Calculated properties

compound  space group  case  method  remark  result  experiment
As4In2SiZn  I-4, no. 82  -  HSE06 hybrid DFT  -  calculated least direct gap 1.05 eV  -
GaKTe2  I4/mcm, no. 140  -  HSE06 hybrid DFT  -  calculated least direct gap 1.73 eV; calculated band gap with spin-orbit coupling 1.29 eV; density 4.60 g/cm³; energy above competing phases 9 meV/atom  -
I5IrSn  P41, no. 76  without spin polarization  r2SCAN meta-GGA  -  calculated least direct gap 1.69 eV  -
As4CdHgSi2  Pc, no. 7  -  HSE06 hybrid DFT  -  calculated least direct gap 0.88 eV  -
BeSe2Zn  Pna21, no. 33  -  HSE06 hybrid DFT  -  calculated least direct gap 3.61 eV; density 4.86 g/cm³; energy above competing phases 16 meV/atom  -
In2Se3  R3m, no. 160  -  r2SCAN+rVV10  -  calculated least direct gap 1.13 eV  band gap 1.25 eV (alpha (3R), rhombohedral layered, 300 K, scanning tunnelling spectroscopy)
AsGa2La4N5  C2/c, no. 15  -  HSE06 hybrid DFT  -  calculated least direct gap 1.96 eV; calculated band gap with spin-orbit coupling 1.49 eV  -
CuNd3O6  C2/m, no. 12  -  HSE06 hybrid DFT  4f levels left out  calculated least direct gap 2.40 eV  -
Ba2HgSe2  P4/nmm, no. 129  -  HSE06 hybrid DFT  -  calculated least direct gap 1.67 eV; calculated band gap with spin-orbit coupling 0.64 eV  -
NdO3Rh  P21/m, no. 11  -  HSE06 hybrid DFT  4f levels left out  calculated least direct gap 2.45 eV; calculated band gap with spin-orbit coupling 2.45 eV  -
AsCo2Hf2Sb  I-42d, no. 122  -  HSE06 hybrid DFT  -  calculated least direct gap 1.59 eV  -
F7HfY  P21, no. 4  -  HSE06 hybrid DFT  -  calculated least direct gap 9.24 eV  -